First-principles data

| Compound | Symmetry | System | Functional | Remark | Computed band gap [eV] | experiment |
|---|---|---|---|---|---|---|
| PdPtSe4O10 | P-1 | - | LDA | - | 0.53 | - |
| cubic Sr₂Ta₂O₇ | Fd3̄m | at the lattice parameters of Ca₂Ta₂O₇ | HSE06@PBE | - | 3.55 | unstrained Sr2Ta2O7 (Cmcm): band gap 4.6 eV |
| tetragonal Ga₄P₂AsSb | P4̄2m | - | HSE06 | - | 0.80 | - |
| KPO3 | R3m | at 2 GPa | WC | - | 3.02 | - |
| trigonal Pb₆C₅Ge | P3m1 | - | optB88-vdW | - | 0.00 | - |
| Hf2ZrTiO8 | P-42m | +2.4% biaxial strain in the (001) plane | GW (G₀W₀@PBE) | - | 5.11 | - |
| orthorhombic In₂PBr | Pmn2₁ | - | HSE06@PBE | - | 0.61 | - |
| monoclinic SnGe₇Se₈ | Cm | +2% [100] uniaxial strain | rev-vdW-DF2 | - | 0.78 | - |
| orthorhombic W₂SSe₃ | Pmn2₁ | under +5.4% shear between [100] and [010] | HSE06@PBE | doubtful: the k-points may have missed a band edge, or a crossing of bands | 1.42 | - |
| trigonal Li₂SnN₂ | P3̄m1 | +1.5% [0001] uniaxial strain | GW (G₀W₀@LDA) | - | 3.02 | - |
| Al2PSb | R3m | - | HSE06 | - | 1.11 | - |
| tetragonal LaRu₂Cd₂B | P4/mmm | ε_biax = +4.5% in the (001) plane | PBEsol | - | 0.00 | - |
| BaPt5 | P6/mmm | -1% biaxial strain in the (0001) plane | LAK | - | 0.00 | - |
| monoclinic GeSiO₄ | Pc | +1.5% [010] uniaxial strain | HSE06@PBE | - | 6.09 | - |
| 2H-SnS2 | P-3m1 | - | LDA | doubtful: the k-points may have missed a band edge, or a crossing of bands | 1.04 | band gap 2.25 eV (2H polytype, hexagonal layered, single crystal, 300 K, FTIR optical absorption) |
| orthorhombic Sc₂AlN₃ | Immm | - | GW (G₀W₀@PBE) | - | 1.54 | - |
| orthorhombic BaSrHfTiO₆ | Pmmm | uniaxial strain ∥ [001]: -3%, transverse dimensions constant | PBE0+D3(BJ) | - | 4.70 | - |
| HfPtS4 | P2/m | +1.6% biaxial strain in the (001) plane | PBE0+D3(BJ) | - | 1.97 | - |
| rhombohedral NaMoO₂ | R3̄m | ε_biax = +1.5% in the (112̄0) plane | LDA | - | 0.00 | - |
| hexagonal AlBNP | P6̄m2 | - | PBE+D3(BJ) | doubtful: the gap is so narrow that the bands may be crossed or inverted | 0.14 | - |
| Mo2SSe3 | - | sheet, +4% uniaxial strain along a shortest lattice vector, other dimensions held | HSE06 | - | 1.73 | - |
| tetragonal Cs₅Sr₂As₃ | I4/mmm | ε_biax = +0.75% in the (100) plane | WC | - | 0.33 | - |
| Sc2SeTe2 | - | sheet | r²SCAN | - | 0.76 | - |
| cubic RuSi | P2₁3 | at the lattice parameters of CoSi | rSCAN | - | 0.24 | - |
| rhombohedral LaPd₂Si | R3̄m | - | optB86b-vdW | - | 0.00 | - |
| rhombohedral InAlO₃ | R32 | - | PBE0@PBE | - | 4.61 | - |
| trigonal NaSbTe₂ | P3m1 | - | HSE06@PBE | - | 0.68 | NaSbTe2 (alloy, Fm-3m): band gap 0.47 eV |
| monoclinic Ge₄SSe₃ | Pm | uniaxial strain ∥ [001]: +1%, transverse dimensions constant | HSE06@PBE | - | 1.16 | GeS0.25Se0.75 (alloy, Pnma): band gap 1.27 eV (nanostructure, diffuse reflectance) |
| rhombohedral Cd₄ZnO₅ | R3̄m | ε_biax = -0.8% in the (0001) plane | PBEsol | - | 0.00 | Cd0.8Zn0.2O (alloy, Fm-3m): optical gap 2.52 eV (film, Optical gap) |
| cubic CO₂ | Fd3̄m | - | HSE06 | - | 6.61 | - |
| Ge₂SSe | - | sheet | PBE | - | 1.32 | - |
| AuPb2Ga2 | Aea2 | - | RPBE | - | 0.00 | - |